DFT results

With PW91, we obtain for a (001) slab of rocksalt HfN (Fm-3m, No. 225) (film thickness 6.8 Å) (remark: doubtful: it includes the strain energy of another functional's geometry) a surface energy of 1.5 J/m2. With DFT-r2SCAN, we obtain for Pd4Sb4TeSe3 (R3) a density of 7.906 g/cm³, a mean distance to the nearest neighbour of 2.663 Å, a lattice constant a of 9.129 Å, a lattice constant c of 11.15 Å, a mean distance from Se to its 4 nearest neighbours of 2.678 Å and a mean distance from Te to its 4 nearest neighbours of 2.732 Å. Calculations on the (010) surface of TiVSi4 (Amm2) (3.4 Å film) with WC yield a density of states within about 0.2 eV of the Fermi level of 1.124 states/eV per atom. With DFT-PBE, we obtain for a neutral vacancy on the hydrogen sublattice (VH) (site 1 of 2) in a sheet of Ca1 Cd1 H4 O4 (20 atoms/cell) a height between the outermost atoms of 4.221 Å, a mean outward shift of the defect site's first shell of neighbours of 0.083 Å and a largest shift of a host atom of 0.179 Å. With PET-OMAD-S (machine-learned potential), we obtain for ZrWC2 (P-6m2) a formation energy of -0.2 eV/atom. With DFT-r2SCAN, we obtain for a (001) slab of Mo1 Si6 W2 (Immm, No. 71) (film thickness 9.7 Å) a density of states within about 0.2 eV of the Fermi level of 0.477 states/eV per atom. Calculations on the (001) surface of HfTiO4 (P2/c) (5.1 Å film) with revPBE (remark: doubtful: it includes the strain energy of another functional's geometry) yield a surface energy of 1.0 J/m2. Calculations on HfCoNiSi2 (P4/nmm) with PET-OMat-S (machine-learned potential) (remark: without LO-TO splitting) yield a highest zone-center phonon frequency of 509 cm-1. With DFT-PBEsol, we obtain for Ba2 Se1 Te1 (P4/mmm, No. 123) a density of 5.138 g/cm³, a mean distance to the nearest neighbour of 3.387 Å, a mean distance from Te to its 6 nearest neighbours of 3.388 Å and a mean distance from Se to its 6 nearest neighbours of 3.388 Å. Calculations on a (110) slab of In1 Sb1 (film thickness 4.7 Å) with DFT-PBE yield an electron affinity of 3.8 eV. In the lab, the (110) surface of In1 Sb1 (F-43m) shows an electron affinity of 4.59 eV (single crystal, (110) face, photoelectric threshold minus gap). With DFT-r2SCAN, we obtain for a (100) slab of Ge2 Pd1 Pt1 (Pmn2_1, No. 31) (film thickness 3.7 Å) (remark: doubtful: it includes the strain energy of another functional's geometry) a surface energy of 0.9 J/m2. Calculations on Ni (Fm-3m) with RPBE yield a density of states within about 0.4 eV of the Fermi level of 1.510 states/eV per atom, a spin polarisation near the Fermi level of -70.40 % and a largest spin moment on one atom of 0.664 μB. When it is measured, the ordered moment is 0.62 μB (for Ni, neutron scattering). With PBE0@PBE, we obtain for Cd1 Te3 Zn2 (P3m1, No. 156) a theoretical widest gap near the Fermi level of 2.200 eV and a theoretical gap between filled and empty levels of 2.200 eV. With DFT (LDA), we obtain for Sn3SeS5 (R3) (remark: doubtful: it includes the strain energy of another functional's geometry) an energy of mixing from SnS2 and SnSe2 in the P-3m1 structure of 2.847 meV/atom. With DFT (LDA), we obtain for a two-dimensional crystal of pyrochroite H2MnO2 (P-3m1, No. 164) (thickness 1 layer) (remark: not the ground state) a largest spin moment on one atom of 4.355 μB. Calculations on a neutral vacancy on the zinc sublattice (VZn) in Cu2 S4 Sn1 Zn1 (I-42m, No. 121) (pure-element reservoirs, 32-atom supercell) with DFT-PBEsol yield a formation energy of 2.2 eV. Calculations on a (100) slab of As1 Li1 Si1 Zr1 (P4/nmm, No. 129) (film thickness 5.4 Å) with DFT (LDA) yield a theoretical band gap of 0.0 eV. With DFT-PBE, we obtain for a (100) slab of Ge1 Ni2 Si1 (P2_1, No. 4) (film thickness 9.3 Å) a surface energy of 0.6 J/m2. Calculations on a two-dimensional crystal of Br2 I2 Pb1 Sn1 with DFT-PBE yield a lattice constant a of 4.518 Å, a lattice constant b of 7.817 Å, a mean distance to the nearest neighbour of 3.111 Å, a height between the outermost atoms of 3.885 Å, a mean distance from Br to its 3 nearest neighbours of 3.054 Å and a mean distance from I to its 3 nearest neighbours of 3.251 Å. With PBE+rVV10L, we obtain for a (100)-oriented film of Al1 Ge1 Mn1 (thickness ≈ 10 Å, Cr substituted for the outermost Mn) a work function of 4.5 eV. With PBE+D3, we obtain for the (001) surface of CuAl4 (C2/m) (17.8 Å film) a work function of 4.4 eV. Calculations on Ir1 O8 Ru2 W1 (Cmmm, No. 65) with DFT-PBEsol yield a density of states within about 0.4 eV of the Fermi level of 0.622 states/eV per atom. With DFT-r2SCAN, we obtain for N3 Nb3 P1 Ta1 (Pm, No. 6) a lattice constant a of 5.299 Å, a lattice constant b of 3.052 Å and a lattice constant c of 5.993 Å. Calculations on a (11-20) slab of C1 N2 Nb3 (P-6m2, No. 187) (film thickness 9.0 Å) with DFT-PBE yield a density of states within about 0.2 eV of the Fermi level of 0.519 states/eV per atom.